Benchmark for LaIr3B2 (P6/mmm)

Lattice constant a: expt.: 5.546 Å (300 K, powder XRD); 5.543 Å (CeCo3B2 type) | calculated: r²SCAN 5.57 Å; PBEsol 5.541 Å
Volume: expt.: 13.82 Å³/atom (diffraction) | calculated: PET-MAD-S 1.6 (machine-learned potential) 13.79 Å³/atom; HSE06 13.64 Å³/atom; PET-OMat-S (machine-learned potential) 14.07 Å³/atom; r2SCAN+rVV10 13.77 Å³/atom; MACE-MPA-0 (machine-learned potential) 14.1 Å³/atom; PBE 14.06 Å³/atom; r²SCAN 13.88 Å³/atom; revTPSS 13.65 Å³/atom; PBEsol 13.65 Å³/atom; AM05+U 13.6 Å³/atom